First-principles data

Task: estimate the r²SCAN result for tetragonal Fe2CoZn intermetallic (No. 99).
Answer: cell volume per atom 11.9 Å³/atom

Task: estimate the GGA-PBEsol result for La4CS2 (Cmmm) (remark: without LO-TO splitting).
Answer: highest optical phonon frequency at Γ 349 cm^-1

Task: estimate the SevenNet-l3i5 (machine-learned potential) result for triclinic Mg6SO3Se2 (No. 1).
Answer: E_form -1.81 eV per atom

Q: What does MACE-MPA-0 (machine-learned potential) give for tetragonal lanthanum platinum aluminum boride LaPt2Al2B (No. 123)?
A: The cell volume per atom is 17.8 Å³/atom.

Q: What does GGA-PBEsol give for MgCa2S3 (Immm) (remark: doubtful)?
A: The electron band mass is 0.42 m₀.

Task: estimate the GGA-PBEsol result for orthorhombic ZrMn2Co2Cu intermetallic (No. 44) (remark: not the ground state).
Answer: B_0 188 GPa

Q: What does optB88-vdW give for orthorhombic scandium gallium arsenide Sc4GaAs5 (No. 44) (remark: doubtful: it includes the strain energy of another functional's geometry)?
A: The E_form is -0.78 eV per atom.

Task: estimate the GGA-PBEsol result for cubic platinum silicide PtSi2 (No. 225) (at the lattice parameters of NiSi2).
Answer: density of states within about 0.2 eV of the Fermi energy 0.274 states/eV per atom, average electron speed at the Fermi level 5.754 10⁵ m/s, unscreened plasma energy averaged over polarisation directions 4.834 eV and (ρλ)_avg over directions 16.78 10⁻¹⁶ Ω m²

Task: estimate the r2SCANh result for monoclinic ordered CsK0.5Rb0.5AgSb (No. 6).
Answer: cell volume per atom 39.6 Å³/atom

Task: estimate the HSE06 result for tetragonal Cs2PoBr5Cl (No. 107) (remark: doubtful: it includes the strain energy of another functional's geometry).
Answer: mixing enthalpy with respect to Fm-3m Cs2PoBr6 and Fm-3m Cs2PoCl6 1.740 meV atom⁻¹

Task: estimate the GGA-PBEsol result for SrMgZn2Ge2 (P-3m1).
Answer: C33 59.18 GPa, C44 31.52 GPa, ν_H 0.280, polycrystalline longitudinal sound velocity 4.206 km/s, shear sound speed (polycrystalline) 2.325 km/s and Θ_D (elastic) 283.3 K

Task: estimate the r2SCAN-L result for BaSbO3 (R-3).
Answer: cell volume per atom 15.3 Å³/atom

Task: estimate the r²SCAN result for Sn5Se3Te2 (Immm) (on the lattice of Pb5Se3Te2).
Answer: average nearest-neighbor distance ⟨d_NN⟩ 3.114 angstrom and average distance from the Sn site to its 6 nearest neighbors 3.165 angstrom

Task: estimate the PET-OMat-S (machine-learned potential) result for cubic YAu2Cd intermetallic (No. 225).
Answer: E_form -0.70 eV per atom

When Bi2Se3 (R-3m) is measured, the highest zone-centre phonon is 173 cm⁻¹ (Raman).
Q: What does rVV10 give for Bi2Se3 (P-3m1) (remark: without LO-TO splitting)?
A: The highest optical phonon frequency at Γ is 171 cm^-1.

Task: estimate the r²SCAN result for monoclinic Ga3AlNSbAs2 (No. 6).
Answer: D_calc 5.273 g cm⁻³, average nearest-neighbor distance ⟨d_NN⟩ 2.230 angstrom, unit cell dimension a 6.377 angstrom, b-axis lattice constant 3.817 angstrom, c 6.750 angstrom and lattice parameter β (conventional cell) 90.57 °